Computed values

1. Ra3In2O5Cl2 in I4/mmm: DFT (r2SCAN) V/N 20 Å³/atom
2. monoclinic KLa2CuS6 in C2/c: r2SCAN+rVV10 V/N 24 Å³/atom
3. monoclinic LaThI6 in Pm: r2SCAN+rVV10 V/N 38 Å³/atom
4. Sn3Br2Cl4 in Pnma: optB86b-vdW V/N 28 Å³/atom
5. monoclinic Ra2AgFeS4 in P21/m: r2SCAN+rVV10 V/N 26 Å³/atom
6. tetragonal Ag2MgO3 in I-4m2: DFT (r2SCAN) V/N 14 Å³/atom
7. monoclinic Ca2Fe(CN)2 in C2/m: DFT (r2SCAN) V/N 14 Å³/atom
8. orthorhombic AgCa2InSe4 in Cmmm: r2SCAN+rVV10 V/N 24 Å³/atom
9. L21 ScCu2Ga: DFT (r2SCAN) V/N 14 Å³/atom; vs experiment: volume = 14.59 Å³/atom (diffraction)
10. rhombohedral RbNdS2 in R-3m: r2SCAN+rVV10 V/N 29 Å³/atom; vs experiment: volume = 29.06 Å³/atom (293 K, diffraction)
11. tetragonal Sr2RuO3Cl in P4/nmm: r2SCAN+rVV10 V/N 16 Å³/atom
12. triclinic Ba5(S3)(HF2)2F6 in P1: r2SCAN+rVV10 V/N 19 Å³/atom
13. CrRh2VO6 in R3: r2SCAN+U V/N 10 Å³/atom
14. orthorhombic Ta2BC in Cmcm: DFT (r2SCAN) V/N 11 Å³/atom
15. orthorhombic BaBe2Se3 in Cmcm: DFT (r2SCAN) V/N 23 Å³/atom
16. trigonal Ca2O(OH)2 in P-3m1: r2SCAN+rVV10 V/N 12 Å³/atom